Computed values

HSE12s predicts that Mn2FePtNiPd7 (Cm) has a calculated energy band gap of 0.00 eV.
DFT-r2SCAN predicts that MgAgCl3 (10-10) (P-31m) (17.0-Å-thick slab) has a calculated energy band gap of 3.58 eV.
DFT-PBEsol gives the (10-11) surface of CaMg6Zn6 (P6/mmm) (8.4 Å film) a calculated energy band gap of 0.00 eV.
DFT-PBEsol predicts that ScGaAl (Pnma) has a calculated energy band gap of 0.00 eV.
DFT-HSE06 predicts that WMo2Ge6 (010) (Immm) (12.3-Å-thick slab) has a calculated energy band gap of 0.00 eV.
WC predicts that the (11-20) surface of ScAl2 (P6/mmm) (8.9 Å film) has a calculated energy band gap of 0.00 eV. When bulk ScAl2 (C15 (Cu2Mg type), Fd-3m) is measured, the band gap is 0 eV (a metal, no gap).
DFT-r2SCAN predicts that Nb2V3W3 (Cmmm) has a calculated energy band gap of 0.00 eV.
DFT-HSE06 predicts that Fr9Bi2Sb (Immm) has a calculated energy band gap of 0.18 eV.
DFT-r2SCAN predicts that BaCuTeO6 (11-20) (P312) (10.3-Å-thick slab) (remark: doubtful: the gap is so narrow that the bands may be crossed or inverted) has a calculated energy band gap of 0.03 eV.
DFT-r2SCAN gives GaTaO4 (100) (C2/m) (12.0-Å-thick slab) a calculated energy band gap of 2.13 eV. In experiments on bulk GaTaO4 (P2/c), the band gap is 4.61 eV (powder, diffuse reflectance).
HSE03 predicts that Rh2ZnIn5 (P42/m) has a calculated energy band gap of 0.00 eV.
HSEsol gives a 2D sheet of 12H-CdI2 (P-3m1) (3-layer slab) a calculated energy band gap of 3.23 eV. When CdI2 (P63mc) is measured, the band gap is 3.2 eV (an indirect gap, at an unstated temperature, by optical absorption, on a single crystal).
DFT-HSE06 gives BPSe4 (I-4) a calculated energy band gap of 2.12 eV.
DFT-HSE06 gives KMg2Cd2As3 (11-20) (R-3m) (11.0-Å-thick slab) a calculated energy band gap of 1.26 eV.
DFT-HSE06 predicts that LiScIrSb (110) (F-43m) (9.0-Å-thick slab) has a calculated energy band gap of 0.00 eV.
MS1 gives a (010)-oriented slab of YPd6Zn5 (thickness ≈ 12 Å, indexed as {110} in the underlying tetragonal cell, Pt substituted for the outermost Pd) a calculated energy band gap of 0.00 eV.